DFT results

## calcite calcium carbonate (space group No. 167)
DFT-LDA results
high-frequency dielectric constant: 2.86
lab value: electronic permittivity 2.63 (in the basal plane, infrared reflectance)

## Mg1 Se4 Sn1 Sr1 (space group No. 43)
B3LYP results
calculated lowest direct bandgap: 3.07 eV

## LiV3O8 (lithium trivanadate) (space group No. 11)
rev-vdW-DF2 results
remark: without LO-TO splitting
ω_max(Γ): 1028 1/cm

## L21 Fe2MnSi
HSE06+D3 results
average volume per atom: 12 Å^3/atom
lab value: volume 10.92 Å³/atom (diffraction)

## wittichenite (BiCu3S3)
revTPSS results
remark: it relaxed far from the starting structure
unit-cell edge length a: 6.269 Å
b-axis length: 7.448 Å
length of lattice vector c: 10.545 Å
lab value: a = 6.716, b = 7.723, c = 10.395 Å (diffraction, on the paper's own axes)

## zircon-type yttrium orthovanadate
DFT (r2SCAN) results
ΔHf: -3.3 eV per atom

## UAl3 (space group Pm-3m)
HSEsol results
average volume per atom: 19 Å^3/atom
lab value: volume 19.23 Å³/atom (diffraction)

## Ag2CrO4 (space group Pnma)
SCAN results
average volume per atom: 14 Å^3/atom
lab value: volume 13.99 Å³/atom (diffraction)

## CsTa3O6(SeO3)2 (space group P-3m1)
rev-vdW-DF2 results
ΔHf: -2.3 eV per atom

## cubic Laves phase HfCo2
DFT (PBEsol) results
average volume per atom: 13 Å^3/atom
lab value: volume 13.68 Å³/atom (diffraction)

## T′-neodymium cuprate (space group No. 139)
r2SCAN+D3 results
unit-cell edge length a: 3.938 Å
length of lattice vector c: 12.214 Å
lab value: a = 3.943, c = 12.155 Å (X-ray powder diffraction)

## Heusler Co2MnSi (space group No. 225)
rVV10 results
total magnetic moment per atom: 1.2 μ_B/atom
lab value: saturation moment per atom 1.25 μB (Heusler L2_1, low temperature magnetometry)

## cubic cadmium telluride
DFT (PBE) results
isotropic shear modulus: 13.4 GPa
orientation-averaged Young's modulus: 35.6 GPa
orientation-averaged Poisson's ratio: 0.331
C11: 46.1 GPa
C12: 29.7 GPa
C13: 29.7 GPa
lab value: shear modulus 14.2 GPa, Young's modulus 35.9 GPa (ceramic, 298 K, hot pressed), Poisson's ratio 0.41 (zincblende), C11 55.7 GPa (zincblende), C12 36.5 GPa (cubic, single crystal, 300 K, ultrasonic or resonance frequency)

## ferberite (FeWO4) (space group P2/c)
PBE+U results
unit-cell edge length a: 4.817 Å
b-axis length: 5.755 Å
length of lattice vector c: 5.054 Å
lattice angle β: 90.25 °
lab value: a = 4.742, b = 5.716, c = 4.971 Å (single crystal, 300 K, single-crystal XRD, on the paper's own axes)

## C14 HfAl2 (space group No. 194)
DFT (r2SCAN) results
average volume per atom: 17 Å^3/atom

## Rh1 Ti1 (space group No. 123)
r2SCAN0 results
unit-cell edge length a: 2.926 Å
length of lattice vector c: 3.387 Å
lab value: a = 2.988, c = 3.35 Å (diffraction)

## Li2MoO4 (lithium molybdate) (space group No. 148)
HSEsol results
Debye temperature TD: 342 K

## BaMnF4 (barium manganese fluoride) (space group No. 36)
RPBE results
remark: in its own antiferromagnetic order
total magnetic moment per atom: 0.0 μ_B/atom

## Sr(NO3)2 (strontium nitrate) (space group No. 205), on the r2SCAN+rVV10 structure
DFT (r2SCAN) results
remark: of the electrons alone, at long wavelengths
optical index n: 1.59
birefringence: 0.000
lab value: refractive index 1.567 (cubic, at 589 nm)

## hexagonal P4O10 (space group R3c)
HSE06+D3 results
average volume per atom: 14 Å^3/atom
lab value: volume 14.48 Å³/atom (diffraction)

## 1T-NiTe2 (space group P-3m1)
r2SCANh results
ΔHf: -0.2 eV per atom
lab value: formation enthalpy -21 kcal/mol (298 K)

## CuHg(SeO3)2 (space group P21/c)
SCAN results
total magnetic moment per atom: 0.1 μ_B/atom

## antifluorite magnesium germanide (space group No. 225), on the r2SCAN structure
G0W0@HSE06 results
calculated lowest direct bandgap: 1.96 eV
lab value: smallest direct gap 1.64 eV (antifluorite, E0 transition at k = 0, tentative assignment, electroreflectance)

## B4C (boron carbide) (space group No. 8)
SCAN results
calculated electronic band gap: 3.2 eV
lab value: B4C (R-3m): band gap 2.09 eV (boron carbide, exact stoichiometry not stated; later revised value)

## szomolnokite (FeSO4·H2O)
vdW-DF2 results
remark: in its own antiferromagnetic order
total magnetic moment per atom: 0.0 μ_B/atom

## CeVO4 (cerium vanadate) (space group No. 141)
PBE0 results
unit-cell edge length a: 7.399 Å
length of lattice vector c: 6.476 Å
lab value: a = 7.354, c = 6.488 Å (wakefieldite)

## clathrate-I Ba4Cu3Ge20
RPBE results
unit-cell edge length a: 10.925 Å
lab value: a = 10.676 Å (diffraction)

## SrO2 (strontium peroxide) (space group No. 139)
BEEF-vdW results
ΔHf: -2.0 eV per atom
lab value: formation enthalpy -631.4 kJ/mol (298 K)

## Cs2Cd3Te4 (space group Ibam), on the r2SCAN+rVV10 structure
CAM-B3LYP results
calculated electronic band gap: 4.9 eV
lab value: band gap 2.45 eV (single crystal, direct, undoped)

## AuCl3 (gold(III) chloride) (space group No. 14)
revPBE+D3 results
average volume per atom: 26 Å^3/atom
lab value: volume 26.81 Å³/atom (diffraction)

## calcite-type iron borate (space group No. 167)
r2SCANh results
calculated electronic band gap: 3.1 eV

## BaV2O6·H2O (space group No. 19)
HSE06+D3 results
ΔHf: -2.3 eV per atom